DFT results

r²SCAN gives TiMo₃B₄ [Pmm2] a ρ_calc of 7.658 g cm⁻³, an average nearest-neighbor distance of 2.082 Å, an a-axis length of 3.077 Å, a unit-cell edge length b of 3.168 Å, a lattice constant c of 8.430 Å and a ⟨d⟩ from the Mo site to its 7 NNs of 2.356 Å. r²SCAN gives LiBaScSb₂ [I-4m2] a ρ_calc of 4.725 g cm⁻³, an average nearest-neighbor distance of 3.026 Å, an a-axis length of 4.606 Å, a lattice constant c of 14.33 Å and a ⟨d⟩ from the Sb site to its 4 NNs of 2.836 Å. r²SCAN predicts that CaGa₂Si₂ [P-3m1] has a ρ_calc of 3.744 g cm⁻³, an a-axis length of 4.120 Å, a lattice constant c of 7.113 Å and a ⟨d⟩ from the Ca site to its 12 NNs of 3.267 Å. r²SCAN predicts that CuPb₂P₃ [Imm2] has a ρ_calc of 6.452 g cm⁻³, an average nearest-neighbor distance of 2.399 Å, an a-axis length of 4.118 Å, a unit-cell edge length b of 12.40 Å, a lattice constant c of 5.754 Å and a ⟨d⟩ from the Pb site to its 4 NNs of 2.653 Å. HSE06 predicts that Cd4HgSeTe4 [R3m] has a ρ_calc of 6.050 g cm⁻³, an average nearest-neighbor distance of 2.784 Å, an a-axis length of 4.584 Å, a lattice constant c of 56.09 Å and a ⟨d⟩ from the Hg site to its 4 NNs of 2.827 Å. r²SCAN predicts that NaBa₂AgBr₆ [R3] has a ρ_calc of 4.219 g cm⁻³, an average nearest-neighbor distance of 2.943 Å, an a-axis length of 7.784 Å and a mean Ba–neighbor distance (6 nearest neighbors) of 3.249 Å. r²SCAN gives CsNaCdSe2 [I-4m2] a ρ_calc of 4.571 g cm⁻³, an average nearest-neighbor distance of 2.987 Å, an a-axis length of 4.565 Å, a lattice constant c of 14.86 Å and a ⟨d⟩ from the Se site to its 4 NNs of 2.764 Å. r²SCAN gives YLuPSbO₈ [I-4m2] a ρ_calc of 5.749 g cm⁻³, an average nearest-neighbor distance of 1.798 Å, an a-axis length of 7.036 Å, a lattice constant c of 6.356 Å and a ⟨d⟩ from the Sb site to its 4 NNs of 1.859 Å. r²SCAN predicts that HfPtZn₂ [F-43m] has a ρ_calc of 13.19 g cm⁻³, an average nearest-neighbor distance of 2.742 Å, an a-axis length of 6.333 Å and a ⟨d⟩ from the Pt site to its 8 NNs of 2.742 Å. r²SCAN gives SnGe₂Te₆ [C2/c] a ρ_calc of 5.168 g cm⁻³, an average nearest-neighbor distance of 2.617 Å, an a-axis length of 14.69 Å, a unit-cell edge length b of 14.70 Å, a lattice constant c of 6.748 Å and a lattice angle β of the conventional cell of 114.7 degrees. Experiment gives Ti2ReB2 (P4/mbm) a = 5.898, c = 3.189 Å (diffraction). r²SCAN predicts that Ti₂ReB₂ [P4/mbm] has a ρ_calc of 9.065 g cm⁻³, an average nearest-neighbor distance of 2.157 Å, an a-axis length of 5.927 Å, a lattice constant c of 3.166 Å and a ⟨d⟩ from the Re site to its 12 NNs of 2.596 Å. r²SCAN predicts that Ga₂Al₂PBi₃ [Amm2] has a ρ_calc of 6.116 g cm⁻³, an average nearest-neighbor distance of 2.565 Å, an a-axis length of 4.336 Å, a unit-cell edge length b of 8.684 Å, a lattice constant c of 12.28 Å and a ⟨d⟩ from the Bi site to its 4 NNs of 2.719 Å.